1. Bi₃Ni₃Ti₂Na [Imm2]: r2SCAN meta-GGA formation energy from the elements -0.30 eV/atom
2. RhCs₃ClF₅ [P2₁/m]: r²SCAN+rVV10 formation energy from the elements -2.51 eV/atom
3. Bi₂SrLiI [P4/nmm]: r²SCAN+rVV10 formation energy from the elements -0.97 eV/atom
4. Cr₂BaAs₂ [I4/mmm]: r2SCAN meta-GGA formation energy from the elements -0.74 eV/atom
5. Zn₃NiLu₃Ge₂ [P6̄2m]: r2SCAN meta-GGA formation energy from the elements -0.68 eV/atom
6. Au₂YSi₂ [I4/mmm]: r2SCAN meta-GGA formation energy from the elements -0.59 eV/atom
7. Sr3InN [Pm-3m]: r2SCAN meta-GGA formation energy from the elements -0.60 eV/atom
8. ZnLiN [P4/nmm]: rev-vdW-DF2 formation energy from the elements -0.28 eV/atom [expt.: ZnLiN (F-43m): formation enthalpy = -137 kJ/mol (powder, high-temperature oxide melt drop solution calorimetry)]